Computed values

[HSE06] BaCa3N2F2 (space group P2/c): average volume per atom = 17 Å³ per atom
[r2SCAN] Ni48Ag13Ge17 (space group P3): average volume per atom = 12 Å³ per atom
[r2SCAN] KFe2Ni (space group Cmcm): average volume per atom = 24 Å³ per atom
[r²SCAN+U] AlWO4 (space group P-421m): average volume per atom = 10 Å³ per atom [observed: AlWO4 (C2/m): volume = 9.78 Å³/atom (diffraction)]
[r²SCAN+rVV10] EuIn31As31S (space group R3m): average volume per atom = 28 Å³ per atom
[r²SCAN+U] Ti7V8BO28 (space group P1): average volume per atom = 12 Å³ per atom
[r2SCAN] KLiMg11O10F4 (space group P-3m1): average volume per atom = 10 Å³ per atom
[r²SCAN+rVV10] CsBa7Bi3Se3 (space group R3): average volume per atom = 40 Å³ per atom
[HSEsol] CsCuTe (space group Pmma): average volume per atom = 37 Å³ per atom
[r2SCAN] CeTh6ZrO16 (space group R-3m): average volume per atom = 14 Å³ per atom
[r²SCAN+rVV10] C8H (space group P-3m1): average volume per atom = 6 Å³ per atom
[r2SCAN] OsRh31Ge16 (space group Pm): average volume per atom = 14 Å³ per atom
[r2SCAN] Mg4MnTaN6 (space group C2/m): average volume per atom = 10 Å³ per atom
[HSE06] NaLiSrGeO4 (space group I-4): average volume per atom = 13 Å³ per atom
[r²SCANh] Cs7AgSn8I8O48 (space group P3): average volume per atom = 18 Å³ per atom
[r²SCAN+rVV10] Cs3C14 (space group P-1): average volume per atom = 13 Å³ per atom
[r2SCAN] Al5GeSe4 (space group P-3m1): average volume per atom = 26 Å³ per atom
[HSE06] Ag2GeS3 (space group Cc): average volume per atom = 23 Å³ per atom [observed: Ag2GeS3 (Cmc21): volume = 22.06 Å³/atom (diffraction)]
[r2SCAN] NiCu2Au5 (space group Pbam): average volume per atom = 15 Å³ per atom
[r2SCAN] perovskite RbUO3: average volume per atom = 16 Å³ per atom [observed: volume = 16.15 Å³/atom (diffraction)]
[r2SCAN] SrPbSiO5 (space group C2/c): average volume per atom = 14 Å³ per atom
[PBEsol] Ir3Ge7 (space group Im-3m): average volume per atom = 16 Å³ per atom
[r²SCAN+rVV10] CdI (space group P-3m1): average volume per atom = 37 Å³ per atom
[r2SCAN] Sr3Al2P4 (space group C2/c): average volume per atom = 25 Å³ per atom